Simulation summary

Compound  Space group  System  experiment  Functional  Remark  ω_max(Γ) [cm-1]
ErS  Fm-3m  -  -  MACE-MPA-0 (machine-learned potential)  not the ground state; without LO-TO splitting  242
YTaO4  P2/c  -  highest zone-centre phonon = 818 cm⁻¹ (M' (modified monoclinic), powder, Raman-active modes only, Raman spectroscopy)  LDA  without LO-TO splitting  815
ordered Sc0.6Al0.4N  Immm  -  -  PBEsol  without LO-TO splitting  704
ordered MgS0.5Se0.5  R-3m  (11-20) biaxial strain, ε = -2.4%  -  PBEsol+D3(BJ)  without LO-TO splitting  374
Ba2HgIn2O6  R-3m  -  -  MACE-MPA-0 (machine-learned potential)  without LO-TO splitting  608
ordered H2Mg0.5Zn0.5O2  C2/m  -  -  LDA+U  without LO-TO splitting  3624
ordered Mg0.5Cd0.5S  R-3m  (0001) in-plane biaxial strain of +1.5%, no out-of-plane cell relaxation  -  PBE  without LO-TO splitting  262
InSbO2S2  Cmmm  -  -  PET-MAD-S 1.6 (machine-learned potential)  without LO-TO splitting  628
Hg2SeTe  R3m  -  -  Stillinger-Weber (force field)  without LO-TO splitting  206
InAs  -  (001) in-plane biaxial strain of -3%, no out-of-plane cell relaxation  unstrained InAs (zincblende, F-43m): highest zone-centre phonon = 217.4 cm⁻¹ (300 K, polarized micro-Raman)  revPBE+D3(BJ)  doubtful: the smearing may have much effect on the result; without LO-TO splitting  236
ZrS2  -  free-standing 2D crystal  -  LDA  without LO-TO splitting  346
ordered Mg0.25Cd0.5Zn0.25S  P3m1  (0001) biaxial strain, ε = +1%  -  PBEsol  without LO-TO splitting  368
NiZrO3  R3c  -  -  SevenNet-l3i5 (machine-learned potential)  without LO-TO splitting  694
MoRu  P4/mmm  cell parameters taken from MoCu  -  PBE  without LO-TO splitting  235
In3Al3P5As  Pmm2  -  -  GFN1-xTB (tight binding)  without LO-TO splitting  398
Ni3Hg2Ga  P4/mmm  -  -  PBE  without LO-TO splitting  202
Ru3Ga  Fm-3m  -  -  PBEsol  without LO-TO splitting  213
ordered Al0.5Ga0.5P  P-4m2  uniaxial ε_[110] = -2.25%, ε⊥ = 0  -  GFN1-xTB (tight binding)  without LO-TO splitting  386
SnP  I4mm  (001) in-plane biaxial strain of -3%, no out-of-plane cell relaxation  -  PBE  without LO-TO splitting  244
VGeSi  P4mm  -  -  MACE-MPA-0 (machine-learned potential)  without LO-TO splitting  370
rock-salt PbSe  Fm-3m  -  zone-centre TO phonon = 44 cm⁻¹ (300 K)  rev-vdW-DF2  without LO-TO splitting  41
AgIn2  Fm-3m  -  -  PET-OMat-S (machine-learned potential)  without LO-TO splitting  115
AlBP2  P-4m2  -  -  PBEsol+D3(BJ)  without LO-TO splitting  678
Si3C5  P-43m  (001) biaxial strain, ε = -0.75%  -  PBE  without LO-TO splitting  895